We ran r2SCAN+SOC on La2InCu (Fm-3m) (on the lattice of La2AgCu) and found that its density of states within about 0.2 eV of the Fermi level is 0.973 states/eV per atom and its mean Fermi velocity is 2.707 10⁵ m/s. When orthorhombic Cd2O3Sr (#71) is calculated with r2SCAN, the lowest optical phonon at the zone centre (negative if imaginary) is -125.6 cm⁻¹. We ran r2SCAN on NaCl-type CdSe (at 2 GPa) (remark: without LO-TO splitting) and found that its top optical phonon is 104 cm-1. Measurements on CdSe (wurtzite, P63mc) at ambient pressure find a zone-centre TO phonon of 171 cm⁻¹ (A1, Raman spectroscopy). We ran PBEsol on orthorhombic PRbTe3 (#71) and found that its energy of formation is -0.22 eV/atom. We ran PBEsol on tetragonal FeMn2Si (#123) and found that its energy of formation is -0.30 eV/atom. When tetragonal Ag2NiY3 (#123) is calculated with PBEsol+DMFT, the largest lasting moment of a d shell in the paramagnet is 0.066 μB, the largest instantaneous moment of a d shell is 1.016 μB and the mass enhancement of the quasiparticles is 1.072. We ran PET-OMat-S (machine-learned potential) on tetragonal Ag2BGaS4 (#82) and found that its elastic constant C44 is 21.33 GPa, its Poisson's ratio (Hill average) is 0.365, its longitudinal speed of sound in a polycrystal is 4.671 km/s, its transverse speed of sound in a polycrystal is 2.152 km/s and its elastic Debye temperature is 269.9 K. We ran PBEsol on hexagonal AlHfZr6 (#187) and found that its volume is 21.4 Å³/atom. When Li2MgH4 (I4/mmm) is calculated with HSE06 (remark: doubtful: it includes the strain energy of another functional's geometry), the energy of formation is -0.21 eV/atom. When monoclinic Cd3STe3Zn (#8) is calculated with r2SCAN (remark: doubtful), the static permittivity is 10.7. We ran HSE06 on trigonal As2GaIn2Sb (#164) and found that its computed band gap is 0.00 eV. When tetragonal AgCuSiTe4Zn (#82) is calculated with HSE06, the energy of formation is -0.29 eV/atom. When cubic K2PRb (#225) is calculated with r2SCAN, the computed band gap is 1.51 eV. We ran SevenNet-l3i5 (machine-learned potential) on tetragonal Ta2TiW (#123) and found that its lowest optical phonon at the zone centre (negative if imaginary) is 88.25 cm⁻¹. We ran PBEsol on trigonal C4CrSi2Ti (#156) and found that its elastic constant C13 is 121.7 GPa, its elastic constant C33 is 339.6 GPa, its elastic constant C44 is 21.88 GPa, its largest spin moment on one atom is 1.429 μB and its Poisson's ratio (Hill average) is 0.366. When tetragonal CaSrTe2 (#123) is calculated with LDA, the computed smallest direct gap is 1.576 eV. When monoclinic KRb3Se4Zn2 (#8) is calculated with PBEsol, the bulk modulus is 22 GPa. We ran r2SCAN on Hg3MgS4 (P-43m) and found that its hole mass (harmonic mean over directions) is 0.267 m_e. We ran r2SCAN+D3(BJ) on tetragonal Ga2NbTi (#123) and found that its volume is 15.5 Å³/atom. We ran HSE06 on monoclinic As2GaIn3N2 (#8) (+0.5% biaxial strain in the (010) plane) and found that its volume is 19.9 Å³/atom. When tetragonal O2Ru (#136) (+2% biaxial strain in the (110) plane) is calculated with HISS, the computed band gap is 0.00 eV. In the lab, unstrained O2Ru (rutile, P42/mnm) shows a band gap of 0 eV (metallic, no gap). When tetragonal AsNSc2 (#123) is calculated with PBEsol, the density of states within about 0.2 eV of the Fermi level is 0.080 states/eV per atom, the shear modulus (Hill average) is 86.86 GPa, the Young's modulus (Hill average) is 210.8 GPa, the elastic constant C11 is 234.2 GPa, the elastic constant C12 is 81.44 GPa and the elastic constant C13 is 51.09 GPa. When tetragonal HgPd2Pt8Zn (#139) (on the lattice of Pt8Ni2ZnHg) is calculated with LDA, the computed band gap is 0.00 eV. When Cd4HgZnS6 (P3m1) is calculated with PBEsol (remark: doubtful), the mean electronic relative permittivity is 7.015 and the long-wavelength refractive index (mean over directions) is 2.649. We ran HSE06 on tetragonal FeTi4 (#87) (at 3 GPa) and found that its volume is 15.0 Å³/atom. We ran r2SCAN+D3(BJ) on monoclinic I6MgPb2 (#12) (+3% uniaxial strain along [010]) and found that its energy relative to the unstrained cell is 2.744 meV/atom and its uniaxial stress, positive in tension is 0.688 GPa. When tetragonal Mg3O4Zn (#123) is calculated with PBEsol (remark: without LO-TO splitting), the top optical phonon is 601 cm-1. When L12 Rh3Ti (-1.5% uniaxial strain along [111]) is calculated with HSE06, the volume is 13.6 Å³/atom. When unstrained Rh3Ti (Pm-3m) is measured, the volume is 13.96 Å³/atom (diffraction). When chalcopyrite As2CdSi is calculated with PBEsol, the bulk modulus is 67 GPa. We ran HSE06 on tetragonal SW (#109) (remark: without LO-TO splitting) and found that its top optical phonon is 420 cm-1. When chalcopyrite-type GeP2Zn (-1% biaxial strain in the (110) plane) is calculated with HSEsol+SOC, the computed smallest direct gap is 1.775 eV, the energy relative to the unstrained cell is 2.395 meV/atom and the mean in-plane stress, positive in tension is -1.979 GPa. Experiment gives unstrained GeP2Zn (chalcopyrite, I-42d) a smallest direct gap of 2.37 eV (300 K, A transition, pseudodirect material). When orthorhombic AsIn4N2Sb (#25) is calculated with PBEsol (remark: without LO-TO splitting), the top optical phonon is 415 cm-1.